We ran HSE06@PBE on akimotoite (MgSiO3) [R-3] (+1.5% biaxial strain in the (0001) plane) and found that its calculated band gap is 7.70 eV. When unstrained MgSiO3 (enstatite, Pbca) is measured, the band gap is 8.8 eV (300 K, normal-incidence specular reflectance). When TaC [P63/mmc] is calculated with r2SCAN meta-GGA, the volume is 13.0 Å³/atom. Measurements on TaC (Fm-3m) find a volume of 11.04 Å³/atom (diffraction). When ScMn2AlC [P4/mmm] (spin-unpolarized) is calculated with GGA-PBEsol, the volume is 12.4 Å³/atom. When rhombohedral GeSe is calculated with r2SCAN meta-GGA, the bulk modulus is 32 GPa. Measurements on GeSe (Pnma) find a bulk modulus of 37.9 GPa. When a 2D form of GeSb2Te4 (both in-plane lattice constants changed by +1%) is calculated with PET-OMat-S (machine-learned potential), the energy relative to the unstrained cell is 1.119 meV/atom and the mean in-plane stress, positive in tension is 0.753 N/m. When Ti3Pd5 [P4/mmm] is calculated with GGA-PBEsol, the lattice constant a is 3.257 Å, the lattice constant c is 11.33 Å, the density is 9.335 g/cm³ and the mean distance to the nearest neighbour is 2.643 Å. Experimentally, it has a = 3.263, c = 11.436 Å (tetragonal tP8). We ran MACE-MPA-0 (machine-learned potential) on CuGaS2 [P63/mmc] and found that its shear modulus (Hill average) is 21.16 GPa, its Young's modulus (Hill average) is 57.74 GPa, its elastic constant C11 is 90.32 GPa, its elastic constant C12 is 42.62 GPa, its elastic constant C13 is 43.56 GPa and its elastic constant C33 is 257.7 GPa. When Bi2S2Te [I41md] is calculated with GGA-PBE, the volume is 36.4 Å³/atom. We ran r2SCAN+rVV10 on Sn2CGe [P-6m2] and found that its density of states within about 0.2 eV of the Fermi level is 0.588 states/eV per atom. When AuSbSn2O6 [Pmm2] is calculated with GGA-PBE, the lattice constant a is 4.006 Å, the lattice constant b is 8.498 Å, the lattice constant c is 4.102 Å, the density is 7.755 g/cm³ and the mean distance to the nearest neighbour is 2.111 Å. We ran DFT-LDA on Pd3AlPb2I2 [Imm2] and found that its volume is 24.6 Å³/atom. When BaCaNb2O6 [Fm-3m] (on the lattice of BaSrNb2O6) is calculated with r2SCAN meta-GGA, the density of states within about 0.2 eV of the Fermi level is 0.260 states/eV per atom, the shear modulus (Hill average) is 84.12 GPa, the Young's modulus (Hill average) is 217.9 GPa, the elastic constant C11 is 337.1 GPa, the elastic constant C12 is 97.88 GPa and the elastic constant C44 is 66.26 GPa. When VSnSe4 [P-3m1] is calculated with PBE+D3(BJ), the bulk modulus is 42 GPa. When InGa3AlP5 [R3m] (+0.75% isotropic strain within the (0001) plane) is calculated with r2SCAN meta-GGA, the lowest optical phonon at the zone centre (negative if imaginary) is 50.14 cm⁻¹, the mean electronic relative permittivity is 9.052 and the long-wavelength refractive index (mean over directions) is 3.009. When HfZr2TiN4 [Imma] (ordered, space group Imma, 46% unlike pairs) is calculated with r2SCAN meta-GGA (remark: doubtful: it includes the strain energy of another functional's geometry), the energy of formation is -1.97 eV/atom. We ran GGA-PBEsol on Ba2SnZrO6 [P4/mmm] and found that its energy of formation is -2.86 eV/atom. When InAl3N4 [P3m1] (-1.5% biaxial strain in the (0001) plane) is calculated with MACE-MPA-0 (machine-learned potential), the energy relative to the unstrained cell is 6.365 meV/atom and the mean in-plane stress, positive in tension is -5.811 GPa. We ran GGA-PBE on a 2D form of PdTaNbTe6 (remark: doubtful) and found that its density of states within about 0.2 eV of the Fermi level is 0.250 states/eV per atom. When zinc-blende CdO is calculated with optB88-vdW+U (remark: without LO-TO splitting), the top optical phonon is 330 cm-1. Measurements on CdO (rocksalt, Fm-3m) find a highest zone-centre phonon of 262 cm⁻¹ (infrared measurements). When AuCuSn2 [P-3m1] (-1.5% isotropic strain within the (10-10) plane) is calculated with revPBE+D3(BJ), the volume is 20.1 Å³/atom. When Ge2CO6 [C2] is calculated with GGA-PBE, the hole mass (harmonic mean over directions) is 3.686 m_e. We ran revPBE on Ti [Im-3m] and found that its density of states at the Fermi level is 2.292 states/eV per atom and its mean Fermi velocity is 2.875 10⁵ m/s. We ran GGA-PBE on LiAlS2 [R3m] and found that its density is 2.021 g/cm³, its mean distance to the nearest neighbour is 2.243 Å, its lattice constant a is 3.788 Å, its lattice constant c is 19.45 Å and its mean distance from the Al site to its 4 nearest neighbours is 2.331 Å. When Hf2CoNiSi2 [R3m] (-0.5% uniaxial strain along [0001]) is calculated with PET-OMat-S (machine-learned potential), the volume is 16.0 Å³/atom. When InGa2AlO6 [R3] is calculated with SevenNet-0 (machine-learned potential) (remark: without LO-TO splitting), the top optical phonon is 641 cm-1. We ran PET-MAD-S 1.6 (machine-learned potential) on In4GaSb5 [Imm2] (+1.2% shear strain between [010] and [100]) and found that its energy relative to the unstrained cell is 0.200 meV/atom and its shear stress is 0.164 GPa. We ran DFT-LDA on ZrNi4Zn [F-43m] (uniaxial [001] strain of +0.8%) and found that its volume is 12.0 Å³/atom. We ran r2SCAN meta-GGA on MgPbF6 [P4/mmm] (external pressure of 3 GPa) and found that its lattice constant a is 4.121 Å, its lattice constant c is 7.984 Å, its density is 4.231 g/cm³, its mean distance to the nearest neighbour is 2.025 Å, its shortest distance from Pb to its first shell of neighbours is 2.009 Å and its longest distance from Pb to its first shell of neighbours is 2.061 Å. When 3R-TaS2 is calculated with DFT-LDA, the volume is 18.0 Å³/atom. As measured, TaS2 (Fmm2) has a volume of 35.06 Å³/atom (diffraction). When Co4MgGe [P-6m2] (external pressure of 10 GPa) is calculated with GGA-PBE, the calculated band gap is 0.00 eV. We ran HSE06@PBE on SnO [Pmn21] and found that its calculated band gap is 2.00 eV. Measurements on SnO (P4/nmm) find a band gap of 0.7 eV. When Zr3HfO8 [P4/mmm] (external pressure of 6 GPa) is calculated with DFT-LDA, the volume is 10.3 Å³/atom.